CrMnB8 (P2/m, No. 10)
functional: PET-OMat-S (machine-learned potential)
bulk modulus: 261 GPa

PbGaGeH (P3m1)
functional: MACE-MPA-0 (machine-learned potential)
remark: doubtful: it relaxed to a cell whose proportions differ from the given one's by over 8%
bulk modulus: 26 GPa

BiSbTe3 (R3m, No. 160)
functional: DFT-LDA
bulk modulus: 42 GPa

Sc2AlGa3N6 (Pm, No. 6)
functional: MACE-MPA-0 (machine-learned potential)
bulk modulus: 205 GPa

w-aluminum nitride, in the unit cell of GaN
functional: revPBE+D3(BJ)
bulk modulus: 119 GPa
experiment: unstrained AlN (P63mc): bulk modulus = 201 GPa (ceramic, hot pressed, 1% porosity)

Y2ScAlN4 (Cm)
functional: PET-OMAD-S+D3(BJ) (machine-learned potential)
bulk modulus: 180 GPa

HfW2ZrSi4 (Pm, No. 6)
functional: PET-OMat-S (machine-learned potential)
bulk modulus: 177 GPa

CdZn3Se4 (P3m1)
functional: PET-OMAD-S (machine-learned potential)
bulk modulus: 58 GPa

MgCdZn2O4 (P3m1, No. 156), ordered, space group P3m1, 30% unlike pairs
functional: MACE-MPA-0 (machine-learned potential)
bulk modulus: 107 GPa

In4Ga3AlN8 (Pm, No. 6)
functional: GFN1-xTB (tight binding)
bulk modulus: 87 GPa

Sn4Se3S (Pm-3m)
functional: DFT (r2SCAN)
bulk modulus: 57 GPa

Pt2PdNiSi4 (Pm, No. 6)
functional: MACE-MPA-0 (machine-learned potential)
bulk modulus: 163 GPa

InAl4As3Sb2 (R3m, No. 160)
functional: PET-OMat-S (machine-learned potential)
bulk modulus: 54 GPa

Sc2InAl3N6 (Amm2, No. 38)
functional: PET-MAD-S 1.6 (machine-learned potential)
bulk modulus: 215 GPa

TiNbAl6 (Cmmm, No. 65)
functional: DFT (PBE)
bulk modulus: 116 GPa

Ba2HfZrO6 (P4/mmm, No. 123)
functional: DFT (PBEsol)
bulk modulus: 168 GPa

TiNbCuAl5 (P4/mmm, No. 123)
functional: PET-MAD-S 1.6 (machine-learned potential)
bulk modulus: 115 GPa

diamond-cubic germanium (Fd-3m, No. 227)
functional: DFT (r2SCAN)
bulk modulus: 73 GPa
experiment: bulk modulus = 76.8 GPa

Sr2Hf2SiCl5 (Immm, No. 71)
functional: MACE-MPA-0 (machine-learned potential)
bulk modulus: 46 GPa

CsCl-type nickel monoaluminide
functional: MEAM (force field)
bulk modulus: 159 GPa
experiment: bulk modulus = 158 GPa

NbTiAl10 (R-3, No. 148)
functional: PET-OMAD-S (machine-learned potential)
bulk modulus: 94 GPa

zinc metastannate (ZnSnO3) (Cm, No. 8)
functional: MACE-MPA-0 (machine-learned potential)
bulk modulus: 98 GPa

Rb2Sn2O5 (P4/mmm, No. 123)
functional: DFT (PBE)
bulk modulus: 66 GPa

Al3AsSb2 (P3m1, No. 156)
functional: PET-OMat-S (machine-learned potential)
bulk modulus: 53 GPa

Ta2W3MoN6 (Amm2, No. 38)
functional: PET-MAD-S 1.6 (machine-learned potential)
bulk modulus: 293 GPa

rock-salt lead selenide
functional: DFT (PBE)
bulk modulus: 47 GPa
experiment: bulk modulus = 50 GPa

Ba2SrZr3O9 (Pmm2, No. 25)
functional: SevenNet-l3i5 (machine-learned potential)
bulk modulus: 143 GPa

WTi3Si4 (Pmm2, No. 25)
functional: PET-MAD-S 1.6 (machine-learned potential)
bulk modulus: 148 GPa

CdZnSe2 (P3m1)
functional: Stillinger-Weber (force field)
bulk modulus: 60 GPa

NaInClI (P4/mmm, No. 123)
functional: PET-MAD-S 1.6 (machine-learned potential)
bulk modulus: 18 GPa

SnSSe (Cm, No. 8)
functional: rVV10
bulk modulus: 35 GPa

SnSi11 (Cm, No. 8)
functional: PET-OMAD-S (machine-learned potential)
bulk modulus: 82 GPa